Calculations on grumiplucite (HgBi2S4) with r²SCAN+rVV10 yield a mean atomic volume of 25.3 Å³/atom. In the lab, HgBi2S4 (C2/m) shows a volume of 25.32 Å³/atom (diffraction).

Calculations on orthorhombic ZrAuBa2S5 (No. 36) with r²SCAN+rVV10 yield a mean atomic volume of 25.0 Å³/atom.